Computed values

vdW-DF-cx gives MoSnSSe₃ (P3m1, no. 156) a density of states within about 0.2 eV of the Fermi level of 0.382 states/eV per atom.
r2SCAN gives AgSb₂ (P-3m1, no. 164) a density of states within about 0.2 eV of the Fermi level of 0.407 states/eV per atom, a Drude plasma energy (mean over directions) of 7.128 eV, a Drude plasma energy (in the basal plane) of 7.288 eV, a Drude plasma energy (along c) of 6.794 eV, a resistivity times mean free path, ρλ (mean over directions) of 11.53 10⁻¹⁶ Ω m² and a resistivity times mean free path, ρλ (in the basal plane) of 11.15 10⁻¹⁶ Ω m².
optB88-vdW predicts that tantalum diselenide (R-3m, no. 166) (+3.38% shear, axes [1-100] and [11-20]) has a density of states within about 0.2 eV of the Fermi level of 0.573 states/eV per atom and a mean Fermi velocity of 4.742 10⁵ m/s.
LDA predicts that Y₂InGa (Amm2, no. 38) has a density of states within about 0.2 eV of the Fermi level of 0.865 states/eV per atom.
vdW-DF-cx gives Cd₅Ag (P-6m2, no. 187) (lattice parameters set to Au₅Ag values) (remark: doubtful) a density of states within about 0.2 eV of the Fermi level of 0.237 states/eV per atom.
r²SCAN+D3(BJ)-ATM gives Ti₃Nb₃Pt₂ (Pmm2, no. 25) a density of states within about 0.2 eV of the Fermi level of 0.596 states/eV per atom.
vdW-DF-cx predicts that Sr₂CuZnO₄ (P4/mmm, no. 123) has a density of states within about 0.2 eV of the Fermi level of 0.086 states/eV per atom.
rVV10 predicts that vanadium ditelluride (P-3m1, no. 164) has a density of states within about 0.2 eV of the Fermi level of 0.879 states/eV per atom, a mean Fermi velocity of 1.849 10⁵ m/s, a spin polarisation near the Fermi level of 73.74 % and a largest spin moment on one atom of 1.359 μB.
HSE06 gives MnAl (Pm-3m) (+1.6% biaxial strain in the (110) plane) a density of states within about 0.2 eV of the Fermi level of 0.317 states/eV per atom, a spin polarisation near the Fermi level of -57.17 %, a largest spin moment on one atom of 3.933 μB, an energy relative to the unstrained cell of 5.900 meV/atom and a mean in-plane stress, positive in tension of 3.838 GPa. Experimentally, unstrained MnAl (τ, P4/mmm) has an ordered moment of 1.94 μB (for Mn).
PBEsol predicts that nickel disilicide (Fm-3m, no. 225) (uniaxially strained by +3% along [110], zero transverse strain) has a density of states within about 0.2 eV of the Fermi level of 0.308 states/eV per atom, a mean Fermi velocity of 6.570 10⁵ m/s, a Drude plasma energy (mean over directions) of 5.667 eV, a resistivity times mean free path, ρλ (mean over directions) of 12.37 10⁻¹⁶ Ω m², an energy relative to the unstrained cell of 8.324 meV/atom and a uniaxial stress, positive in tension of 6.754 GPa. As measured, unstrained NiSi2 (Fm-3m) has a plasma energy of 4.6 eV.
r²SCAN+SOC predicts that V (Fddd) has a density of states within about 0.2 eV of the Fermi level of 1.226 states/eV per atom and a mean Fermi velocity of 4.052 10⁵ m/s.
HSE12s+SOC predicts that Ti₄AsSiN₂ (P-6m2, no. 187) (lattice parameters set to Ti₄AuSiN₂ values) has a density of states within about 0.2 eV of the Fermi level of 0.439 states/eV per atom.
PBEsol predicts that HfNb₂CN₂ (Immm, no. 71) (lattice parameters set to HfZr₂CN₂ values) has a density of states within about 0.2 eV of the Fermi level of 0.410 states/eV per atom, a Drude plasma energy (mean over directions) of 5.949 eV and a resistivity times mean free path, ρλ (mean over directions) of 9.329 10⁻¹⁶ Ω m².
WC gives CoN (F-43m) a density of states within about 0.2 eV of the Fermi level of 0.721 states/eV per atom and a mean Fermi velocity of 4.972 10⁵ m/s.
r2SCAN gives In3AlNSb3 (Amm2) a density of states within about 0.2 eV of the Fermi level of 0.209 states/eV per atom.
rVV10 gives Hf₂TiSe₆ (P-3m1, no. 164) (lattice parameters set to Hf₂TiS₆ values) a density of states within about 0.2 eV of the Fermi level of 0.210 states/eV per atom.
r2SCAN predicts that LaAg2Al2 (I4/mmm) (+3% uniaxial strain along [110]) has a density of states within about 0.2 eV of the Fermi level of 0.531 states/eV per atom, an energy relative to the unstrained cell of 3.760 meV/atom and a uniaxial stress, positive in tension of 1.842 GPa.
WC gives NbW (Cmmm) a density of states within about 0.2 eV of the Fermi level of 0.643 states/eV per atom and a mean Fermi velocity of 7.341 10⁵ m/s.
BLYP gives Ni₃Sn₄ (C2/m, no. 12) a density of states within about 0.2 eV of the Fermi level of 0.426 states/eV per atom.
HSE06 predicts that HfZrVN₃ (P3m1, no. 156) (lattice parameters set to HfZrTiN₃ values) has a density of states within about 0.2 eV of the Fermi level of 0.408 states/eV per atom.
r2SCAN gives CaMg₄Ge₃ (P4/mmm, no. 123) a density of states within about 0.2 eV of the Fermi level of 0.155 states/eV per atom, a shear modulus (Hill average) of 35.57 GPa, a Young's modulus (Hill average) of 87.94 GPa, an elastic constant C11 of 114.2 GPa, an elastic constant C12 of 18.30 GPa and an elastic constant C13 of 29.35 GPa.
r2SCAN predicts that PtAuIn2 (P-3m1) has a density of states within about 0.2 eV of the Fermi level of 0.365 states/eV per atom, a mean Fermi velocity of 10.04 10⁵ m/s, a Drude plasma energy (mean over directions) of 7.331 eV, a Drude plasma energy (in the basal plane) of 8.110 eV, a Drude plasma energy (along c) of 5.448 eV and a resistivity times mean free path, ρλ (in the basal plane) of 8.676 10⁻¹⁶ Ω m².
r2SCAN predicts that TiRh2Al (I4/mmm) has a density of states within about 0.2 eV of the Fermi level of 0.328 states/eV per atom, a mean Fermi velocity of 5.407 10⁵ m/s, a Drude plasma energy (mean over directions) of 4.390 eV, a Drude plasma energy (along c) of 7.243 eV, a resistivity times mean free path, ρλ (mean over directions) of 14.81 10⁻¹⁶ Ω m² and a resistivity times mean free path, ρλ (in the basal plane) of 85.24 10⁻¹⁶ Ω m².
mBEEF predicts that Zr₄AgGa (I422, no. 97) (-2.4% uniaxial strain parallel to [100]) has a density of states within about 0.2 eV of the Fermi level of 1.165 states/eV per atom.
r2SCAN gives BaCo2Sn2 (I4/mmm) (on the lattice of BaIr2Sn2) a density of states within about 0.2 eV of the Fermi level of 0.744 states/eV per atom, a spin polarisation near the Fermi level of -26.22 % and a largest spin moment on one atom of 1.677 μB.
PBEsol gives Sc₂HfP₂ (Immm, no. 71) a density of states within about 0.2 eV of the Fermi level of 0.593 states/eV per atom, a shear modulus (Hill average) of 42.85 GPa, a Young's modulus (Hill average) of 110.5 GPa, a Poisson's ratio (Hill average) of 0.290, a longitudinal speed of sound in a polycrystal of 5.128 km/s and a transverse speed of sound in a polycrystal of 2.790 km/s.
SG4 gives Zr6RhSn (Pm-3) a density of states within about 0.2 eV of the Fermi level of 1.215 states/eV per atom.
v2-sregTM predicts that BaMn₂NAs (I4mm, no. 107) has a density of states within about 0.2 eV of the Fermi level of 0.480 states/eV per atom, a spin polarisation near the Fermi level of -6.22 % and a largest spin moment on one atom of 1.501 μB.
mBEEF predicts that Ba₂ZnAl (P4/mmm, no. 123) has a density of states within about 0.2 eV of the Fermi level of 0.765 states/eV per atom and a mean Fermi velocity of 3.657 10⁵ m/s.
r²SCAN+D4 gives Al₂B₃As₃Sb₂ (Imm2, no. 44) (under an applied pressure of 8 GPa) (remark: doubtful: the result may owe much to the strain of another method's geometry) a density of states within about 0.2 eV of the Fermi level of 0.167 states/eV per atom.
PBEsol gives CaZn2WAs4 (I-42m) a density of states within about 0.2 eV of the Fermi level of 0.111 states/eV per atom, an elastic constant C11 of 79.22 GPa, an elastic constant C12 of 50.99 GPa, an elastic constant C13 of 50.89 GPa, an elastic constant C33 of 61.47 GPa and an elastic constant C44 of -8.89 GPa.
WC gives TaMo₅ (Cmmm, no. 65) a density of states within about 0.2 eV of the Fermi level of 0.523 states/eV per atom.